1. 2H-aluminum phosphide: r²SCAN density 2.348 g/cm³, mean distance to the nearest neighbour 2.367 Å, lattice constant a 3.862 Å, lattice constant c 6.345 Å, mean distance from the Al site to its 4 nearest neighbours 2.370 Å; vs experimental value: AlP (cubic, F-43m): density = 2.4 g/cm³ (300 K)
2. silicon carbide (P3m1), +1.5% biaxial strain in the (0001) plane, other dimensions held: PBE+D3(BJ) calculated smallest direct gap 2.899 eV; vs experimental value: unstrained SiC (3C, F-43m): smallest direct gap = 6.0 eV (298 K)
3. FePO4 (P6422): PET-OMat-S (machine-learned potential) (remark: not the ground state) volume 16.5 Å³/atom; vs experimental value: FePO4 (P3121): volume = 13.73 Å³/atom (diffraction)
4. wurtzite GaAs (P63mc): r2SCAN+D3(BJ)-ATM lowest optical phonon at the zone centre (negative if imaginary) 60.09 cm⁻¹